DFT results

Q: What does r2SCAN give for hexagonal B₂Hf (uniaxially strained by -3% along [0001])?
A: The density of states within about 0.2 eV of the Fermi level is 0.093 states/eV per atom, the energy relative to the unstrained cell is 12.75 meV/atom and the uniaxial stress, positive in tension is -13.09 GPa.

Q: What does LDA give for CsCl-type CoSi [Pm3̄m, no. 221] (under biaxial strain of +2.4% in the (111) plane)?
A: The magnetic moment is 0.24 μB/atom.

Q: What does PBEsol give for cubic silver yttrium bromide (Ag₃YBr₆) [Fm3̄m, no. 225] (in the Na₃YBr₆ lattice) (remark: doubtful: the gap is so narrow that the bands may be inverted)?
A: The hole mass (harmonic mean over directions) is 0.613 m_e.

Q: What does PET-OMAD-S (machine-learned potential) give for tetragonal ordered PbS₀.₄Se₀.₄Te₀.₂ [I4mm, no. 107] (I4mm atomic arrangement with 20% mixed pairs)?
A: The energy relative to the I4mm order with 60% unlike pairs is 0.133 meV/atom.

Q: What does PBEsol give for a sheet of S₃SeTaW (in-plane uniaxial ε = +2%, ⊥ shortest lattice translation, other dimensions kept constant)?
A: The density of states within about 0.2 eV of the Fermi level is 0.468 states/eV per atom, the energy relative to the unstrained cell is 4.372 meV/atom and the uniaxial stress, positive in tension is 2.413 N/m.

Task: estimate the PET-MAD-S 1.6 (machine-learned potential) result for trigonal CN₃NbW₃ [P3m1, no. 156].
Answer: formation energy -0.42 eV/atom

Task: estimate the SCAN result for orthorhombic intermetallic La₃Sc [Imm2, no. 44].
Answer: mean Fermi velocity 1.959 10⁵ m/s

In the lab, unstrained O4SiZr (I41/amd) shows a volume of 10.90 Å³/atom (diffraction).
Q: What does PBEsol give for cubic O₄SiZr [F4̄3m, no. 216] (under biaxial strain of -1.5% in the (110) plane)?
A: The volume is 23.1 Å³/atom.

When Ru (P63/mmc) at ambient pressure is measured, the volume is 13.57 Å³/atom (diffraction).
Task: estimate the PBEsol result for Ru (2 GPa).
Answer: volume 13.2 Å³/atom

Q: What does PET-MAD-S 1.6 (machine-learned potential) give for orthorhombic Ca₃PSb [Pmm2, no. 25] (under biaxial strain of -0.75% in the (010) plane)?
A: The volume is 34.1 Å³/atom.

Task: estimate the MACE-MPA-0 (machine-learned potential) result for tetragonal magnesium zinc sulfide (Mg₆ZnS₇) [I4̄m2, no. 119] (remark: without LO-TO splitting).
Answer: highest zone-center phonon 399 cm-1

Task: estimate the PET-OMat-S (machine-learned potential) result for tetragonal manganese aluminum germanide (Mn₆AlGe) [P4/mmm, no. 123] (remark: not the ground state; doubtful: it relaxed to a cell whose proportions differ from the given one's by over 8%).
Answer: volume 12.2 Å³/atom

In experiments on BiNbO4 (phase not stated), the density is 7.297 g/cm³ (from XRD lattice parameters).
Task: estimate the PBEsol result for orthorhombic bismuth niobium oxide (BiNbO₄) [Cmmm, no. 65].
Answer: lattice constant a 7.180 Å, lattice constant b 7.270 Å, lattice constant c 3.221 Å, density 7.228 g/cm³ and mean distance to the nearest neighbour 2.035 Å

In the lab, GaN (P63mc) shows a hole mass of 0.6 m_e (hexagonal, 298 K).
Task: estimate the GLLB-SC result for wurtzite GaN [P63mc].
Answer: hole mass (harmonic mean over directions) 0.400 m_e

Q: What does PBEsol give for monoclinic hafnium zirconium vanadium nitride (HfZr₄VN₆) [Pm, no. 6]?
A: The volume is 11.2 Å³/atom.

Q: What does r2SCAN give for hexagonal tantalum carbide (TaC) [P6̄2m, no. 189] (in the TaN lattice)?
A: The density of states within about 0.2 eV of the Fermi level is 0.588 states/eV per atom.

Task: estimate the PBEsol result for hexagonal ordered Si₀.₅Ge₀.₅ [P6₃mc, no. 186] (remark: doubtful: the gap is so narrow that the bands may be inverted).
Answer: hole mass (harmonic mean over directions) 0.092 m_e

Q: What does r2SCAN give for monoclinic ordered W₀.₇₅Mo₀.₂₅O₃ [Cm, no. 8] (uniaxially strained by -1.2% along [100])?
A: The lattice constant a is 10.60 Å, the lattice constant b is 10.77 Å, the lattice constant c is 3.925 Å, the density is 6.223 g/cm³, the mean distance to the nearest neighbour is 1.786 Å and the shortest distance from Mo to its first shell of neighbours is 1.723 Å.

Q: What does r2SCAN give for monoclinic zirconium molybdenum silicide (ZrMoSi₄) [P2, no. 3] (+1.6% biaxial strain parallel to (010), zero out-of-plane strain)?
A: The density of states within about 0.4 eV of the Fermi level is 0.264 states/eV per atom, the energy relative to the unstrained cell is 8.945 meV/atom and the mean in-plane stress, positive in tension is 5.840 GPa.

Q: What does PET-OMat-S (machine-learned potential) give for rhombohedral sodium dysprosium sulfide (NaDyS₂) [R3̄m, no. 166]?
A: The volume is 22.9 Å³/atom.

Q: What does PBE0 give for orthorhombic ordered Sn₀.₅Ge₀.₅O₂ [Cmmm, no. 65]?
A: The computed smallest direct gap is 3.559 eV.

Task: estimate the PBEsol result for GaB3As2Sb2 [P3m1] (+0.8% uniaxial strain along [0001]).
Answer: density of states within about 0.2 eV of the Fermi level 0.058 states/eV per atom, energy relative to the unstrained cell 0.867 meV/atom and uniaxial stress, positive in tension 1.940 GPa

Task: estimate the PBE result for rhombohedral AsCsF₆ [R3̄, no. 148] (in the CsSbF₆ lattice) (remark: doubtful; without LO-TO splitting).
Answer: highest zone-center phonon 633 cm-1

Task: estimate the PBE result for tetragonal sodium bismuth titanium oxide (NaBiTi₂O₆) [P4mm, no. 99] (remark: doubtful: it relaxed to a cell whose proportions differ from the given one's by over 8%).
Answer: hole mass (harmonic mean over directions) 1.534 m_e and energy relative to the P4/mmm structure -57.63 meV/atom